{"formula": "monoclinic ordered MoS₀.₂₅Se₁.₇₅", "sg": "#8", "xc": "PBE0@PBE", "theoretical smallest direct gap [eV]": 2.267}
{"formula": "cubic AuIn₂", "sg": "#225", "xc": "DFT-PBE", "volume [Å³ per atom]": 25.2, "measured": "volume 22.91 Å³/atom (diffraction)"}
{"formula": "rhombohedral MnCdTe₂", "sg": "#160", "case": "spins alternating (10-10) planes", "xc": "mBJ", "largest spin moment on one atom [μB]": 4.276}
{"formula": "HfZrO4", "sg": "Pc", "case": "+0.75% uniaxial strain along [001]", "xc": "DFT-r2SCAN", "theoretical band gap [eV]": 4.32}
{"formula": "cubic Zr₄Co₇Ge₆", "sg": "#229", "xc": "DFT-PBEsol", "density of states within about 0.4 eV of the Fermi level [states/eV per atom]": 0.496}
{"formula": "TiSn₃S₄Se₄", "case": "2D sheet", "xc": "DFT-PBE", "mean distance to the nearest neighbour [Å]": 2.591, "height between the outermost atoms [Å]": 3.302, "lattice constant a [Å]": 3.707, "lattice constant b [Å]": 12.99, "mean distance from the Ti site to its 6 nearest neighbours [Å]": 2.546}
{"formula": "GeBi₂Se₂Te₂", "case": "2D sheet", "xc": "DFT-PBEsol", "lattice constant a [Å]": 4.135, "mean distance to the nearest neighbour [Å]": 2.893, "height between the outermost atoms [Å]": 10.80}
{"formula": "As₂SeTe₂", "case": "2D sheet, on the lattice of Sb2SeTe2", "xc": "DFT-PBEsol", "ionization potential [eV]": 5.32}
{"formula": "Hf3ZrO8", "sg": "I-42m", "case": "+3% biaxial strain in the (100) plane", "xc": "PET-MAD-S 1.6 (machine-learned potential)", "energy relative to the unstrained cell [meV/atom]": 22.95, "mean in-plane stress, positive in tension [GPa]": 9.629}
{"formula": "tetragonal Hf₃Nb₂Se₁₀", "sg": "#139", "xc": "DFT-PBEsol", "volume [Å³ per atom]": 21.8}
{"formula": "B8 MgTe", "case": "-1% biaxial strain in the (10-10) plane", "xc": "DFT-PBEsol", "mean electron effective mass [electron masses]": 0.28}
{"formula": "trigonal MgZn₅O₆", "sg": "#156", "case": "-1% biaxial strain in the (0001) plane", "xc": "DFT-PBE", "lattice constant a [Å]": 3.258, "lattice constant c [Å]": 15.97, "density [g/cm³]": 5.058, "mean distance to the nearest neighbour [Å]": 1.992, "shortest distance from O to its first shell of neighbours [Å]": 1.975, "longest distance from O to its first shell of neighbours [Å]": 2.008}
{"formula": "monoclinic LiAg₃Ir₂O₆", "sg": "#12", "case": "-3% uniaxial strain along [010], other dimensions held", "xc": "DFT-PBEsol", "net magnetic moment [μB per atom]": 0.00}
{"formula": "HfMoTi2O8", "sg": "P2", "xc": "DFT-PBEsol", "remark": "doubtful: the average over energy may be far from the value at the Fermi level itself, and can even change the other way", "spin polarisation near the Fermi level [%]": 63.20}
{"formula": "AuCu3", "sg": "R-3m", "xc": "EAM (force field)", "volume [Å³ per atom]": 13.5, "measured": "AuCu3 (Pm-3m): volume 13.08 Å³/atom (diffraction)"}
{"formula": "willemite-II Si3N4", "sg": "I-43d", "case": "-1.5% uniaxial strain along [001]", "xc": "GFN1-xTB (tight binding)", "energy relative to the unstrained cell [meV/atom]": 1.422, "uniaxial stress, positive in tension [GPa]": -2.869}
{"formula": "monoclinic HfMoS₅", "sg": "#6", "xc": "DFT-PBE", "volume [Å³ per atom]": 24.2}
{"formula": "C", "sg": "Fd-3m", "case": "+3% biaxial strain in the (110) plane, other dimensions held", "xc": "DFT-PBE", "mean distance to the nearest neighbour [Å]": 1.562, "shortest distance from C to its first shell of neighbours [Å]": 1.562, "longest distance from C to its first shell of neighbours [Å]": 1.593}
{"formula": "tetragonal Sr₂HfRuO₆", "sg": "#87", "case": "+2% biaxial strain in the (001) plane", "xc": "DFT-PBEsol", "strain normal to the (001) plane [%]": -1.002}
{"formula": "orthorhombic IrNi", "sg": "#65", "xc": "WC", "density of states within about 0.2 eV of the Fermi level [states/eV per atom]": 1.762, "mean Fermi velocity [10⁵ m/s]": 2.979}
{"formula": "monoclinic ordered Ga₀.₅Al₀.₅As", "sg": "#8", "case": "+1% biaxial strain in the (001) plane", "xc": "DFT-PBEsol", "mean electron effective mass [electron masses]": 0.08}
{"formula": "orthorhombic CrO₃", "sg": "#40", "case": "-2.4% biaxial strain in the (001) plane", "xc": "r²SCAN+rVV10", "remark": "doubtful", "hole mass (harmonic mean over directions) [m_e]": 2.336}
{"formula": "orthorhombic ordered W₀.₅Mo₀.₅O₃", "sg": "#25", "xc": "DFT-PBE", "longest distance from W to its first shell of neighbours [Å]": 1.912}
{"formula": "monoclinic AuCrO₂", "sg": "#12", "xc": "DFT-PBEsol", "formation energy [eV per atom]": -1.32}